With PBE+D3(BJ), we obtain for HfZrCl8 [P2] a Voigt–Reuss–Hill shear modulus of 6.49 GPa, an aggregate Young's modulus Y (VRH) of 16.40 GPa, a max. Γ phonon freq. (computed cell) of 392.5 cm^-1 and an E<sub>mix</sub> (ref. HfCl<sub>4</sub> and ZrCl<sub>4</sub>, both P2/c) of -0.106 meV/atom. With DFT (PBEsol), we obtain for the (11-20) facet of InGaNAs [P3m1, no. 156] (film 7.5 angstroms in thickness) a valence band maximum below the vacuum level of 5.09 eV. With PBEsol+D3(BJ), we obtain for the (010) facet of In<sub>3</sub>GaN<sub>4</sub> [Cm, no. 8] (film 6.9 angstroms in thickness) a calculated bandgap energy of 0.79 eV. With DFT (PBEsol), we obtain for rock-salt SnSe [Fm-3m] a ΔE<sub>f</sub> of -0.44 eV per atom. In experiments on SnSe (Pnma), the formation enthalpy is -91 kJ/mol (298 K, thermochemical tables). With PET-OMat-S+D3(BJ) (machine-learned potential), we obtain for SnGeS4 [P3m1] a Voigt–Reuss–Hill shear modulus of 17.35 GPa, an aggregate Young's modulus Y (VRH) of 45.07 GPa, a single-crystal elastic constant C11 of 133.8 GPa, a single-crystal elastic constant C12 of 48.82 GPa, a single-crystal elastic constant C13 of 14.71 GPa and a single-crystal elastic constant C33 of 25.97 GPa. With DFT (r2SCAN), we obtain for Au incorporated on the Ag sublattice (site 1 of 3) in Ag<sub>2</sub>CuSn [Pmm2, no. 25] (25% Au doping) an average DOS within approximately ±0.4 eV of the Fermi level of 0.271 states/eV per atom. Calculations on the (11-20) facet of NaAuSe [P6<sub>3</sub>/mmc, no. 194] (film 8.8 angstroms in thickness) with r2SCAN+D3(BJ) yield a valence band maximum below the vacuum level of 5.40 eV. With SCAN, we obtain for RuCoNi<sub>2</sub>PtAl<sub>5</sub> [Amm2, no. 38] a net magnetization of 0.17 μB per atom. Calculations on the (010) facet of Ga<sub>3</sub>AlAs<sub>4</sub> [Cm, no. 8] (film 4.0 angstroms in thickness) with DFT (LDA) yield a valence band maximum below the vacuum level of 5.78 eV. Calculations on the (10-10) facet of AlCu [R-3m, no. 166] (film 5.6 angstroms in thickness) with DFT (PBEsol) yield an average nearest-neighbor distance of 2.488 Å, a distance between the top and bottom atomic planes of the slab of 4.754 Å and a shortest nearest-neighbor distance of 2.439 Å. Calculations on an ultrathin sheet of GeSb<sub>2</sub>SeTe<sub>3</sub> [R3m, no. 160] (thickness 1 layer) with hybrid DFT (HSE06) yield a calculated bandgap energy of 0.45 eV. Calculations on Al<sub>4</sub>PBi<sub>2</sub>Sb [P3m1, no. 156] with DFT (r2SCAN) yield an average DOS within approximately ±0.4 eV of the Fermi level of 0.038 states/eV per atom. Calculations on Ge3N2O3 [Cmcm] with DFT (PBEsol) yield a m<sub>e</sub>* of 0.21 m0. With DFT (LDA), we obtain for an ultrathin sheet of ScGe<sub>2</sub>SbS<sub>5</sub> [P3m1, no. 156] (thickness 1 layer) (remark: doubtful) a valence band maximum below the vacuum level of 6.70 eV. Calculations on C incorporated on the N sublattice (site 2 of 2) in beta-tin nitride (sublattice concentration 1/16) with DFT (PBE) (remark: doubtful: it includes the strain energy of another functional's geometry) yield a ΔE<sub>sub</sub> of 2.36 eV. Calculations on the (110) facet of SnSi<sub>3</sub> [C2/m, no. 12] (3.9 Å thick hydrogen-passivated film) with PBE0@PBE yield a CBM depth below vacuum of 2.16 eV.